Simulation summary

compound	symmetry	case	functional	remark	result	experiment
HfAl₃	Pm-3m, cubic	at 12 GPa	HISS	without LO-TO splitting	maximum zone-center phonon frequency (no LO-TO splitting) 378 1/cm	-
W₂SO₅	P4mm, tetragonal	+1% biaxial strain in the (110) plane	GGA-PBEsol	doubtful: it relaxed to a cell whose proportions differ from the given one's by over 8%	lowest ω_opt(Γ) (< 0 if imaginary) -64.77 1/cm	-
ZrSeS	Cm, monoclinic	-	SevenNet-0+D3(BJ) (machine-learned potential)	-	formation energy from the elements -1.46 eV per atom	-
FeB-type HfSi	-	-	N12-SX	-	D(E) averaged from about 0.2 eV below to about 0.2 eV above EF 0.132 states/eV per atom	-
SrAl2B2O7	R32	-	r²SCAN	without LO-TO splitting	maximum zone-center phonon frequency (no LO-TO splitting) 1278 1/cm	-
NaCdIrH₆	F-43m, cubic	at 5 GPa	PET-OMat-S (machine-learned potential)	-	lowest ω_opt(Γ) (< 0 if imaginary) 80.77 1/cm	-
CuS	P6₃mc, hexagonal	-2.4% biaxial strain in the (0001) plane	r2SCAN+D3(BJ)-ATM	-	D(E) averaged from about 0.4 eV below to about 0.4 eV above EF 0.719 states/eV per atom; direction-averaged in-plane stress σip (positive for tension) -2.822 GPa	-
HfZrCdAg	P4mm, tetragonal	-	HISS	-	theoretical band gap Eg 0.00 eV	-
SrMg₃S₄	Cmmm, orthorhombic	-	PBEsol on HSE06 bands+SOC	-	mean mobility of electrons over crystal directions at 300 K 84.89 cm2/V·s	-
BeHg₂ZnTe₄	R3m, rhombohedral	+2.4% biaxial strain in the (10-10) plane	r²SCAN	-	lattice strain perpendicular to the (10-10) planes -2.096 %	-
TiRhAs	F-43m, cubic	+2% uniaxial strain along [111]	r²SCAN	-	V/N 16.9 A^3/atom	unstrained TiRhAs (Pnma): volume = 14.88 Å³/atom (diffraction)
HfGe4SiN8	R3m	-	GGA-PBEsol	-	elastic constant C13 111.2 GPa; elastic constant C33 407.4 GPa; elastic constant C44 133.2 GPa; Voigt-Reuss-Hill Poisson ratio ν_VRH 0.238; polycrystalline longitudinal sound velocity 7.655 km s⁻¹; polycrystalline shear wave velocity 4.487 km s⁻¹	-
V₄GaC₂As	P-6m2, hexagonal	-	optB88-vdW	-	formation energy from the elements -0.56 eV per atom	-
Ba₂CdWO₆	I4/m, tetragonal	-	DFT-LDA	-	conduction-band effective mass 1.91 m0	-
Ba6InGaO10	I-42m	-	r²SCAN	-	cell parameter a 7.243 angstrom; lattice constant c 12.18 angstrom; volumetric mass density 6.075 g/cm3; mean nearest-neighbour distance 2.272 angstrom; shortest In–neighbor distance in the first coordination shell 2.028 angstrom; longest In bond length in the first coordination shell 2.028 angstrom	-
TiNb3B4	Pmm2	-	DFT-LDA	-	theoretical band gap Eg 0.00 eV	-